* HgInPSe (Pmn21): HSE06 calculated lowest direct bandgap 0.66 eV, calculated Eg^SOC 0.60 eV
* UTaC2 (P63/mmc), (10-10) surface: r2SCAN WF 2.9 eV
* BeSe₂Zn (I4̄2d, No. 122): r2SCAN mass per unit volume 4.88 g/cm^3, energy above the convex hull of competing phases 10 meV atom⁻¹, E_coh per atom 3.47 eV/atom
* AlN₃SiSr (Cc, No. 9): an estimate of Ce³⁺'s light (PBEsol ΔSCF and a learned potential's force constants) estimated Ce³⁺ Stokes shift 0.43 eV, estimated FWHM of each of the two Ce³⁺ emission bands at 300 K 261 meV
* N₄ThY₃ (R3̄m, No. 166): r2SCAN+rVV10 mass per unit volume 7.55 g/cm^3, energy above the convex hull of competing phases 27 meV atom⁻¹, E_coh per atom 6.78 eV/atom, N(EF) 0.20 per eV per atom
* Mn3B (P42/n), (120) surface: r2SCAN surface energy 2.2 J/m2
* B₄Nb₃Re₂Ti(011) surface (Pmm2, No. 25): r2SCAN surface energy 2.9 J/m2
* CoMgS₂ (I4̄2d, No. 122): r2SCAN formation energy per atom -1.0 eV/atom
* B₂Fe (R3̄m, No. 166): r2SCAN net spin moment 0.0 μB/atom
* Al₁₃Hf₂NaSiTa₂ (P4/nmm, No. 129): r2SCAN energy above the convex hull of competing phases 11 meV atom⁻¹, N(EF) 0.16 per eV per atom
* Ni₂O₈SrV₂(0001) surface (R3̄, No. 148): r2SCAN+U surface energy 0.5 J/m2
* Mo₂O₈Th (I4/m, No. 87): r2SCAN formation energy per atom -2.7 eV/atom; vs expt.: Mo2O8Th (phase not stated): formation enthalpy -2742.2 kJ/mol (298.15 K, solution calorimetry)
* Li₂OsSiSr (P4/nmm, No. 129): r2SCAN incompressibility 33 GPa
* C₂Hf₈KN₈ (Pm, No. 6), no spin: r2SCAN volume 14 Å³ per atom
* telluropalladinite (Pd₉Te₄): r2SCAN incompressibility 108 GPa
* Hf3Hg2N2 (R-3m): r2SCANh net spin moment 0.0 μB/atom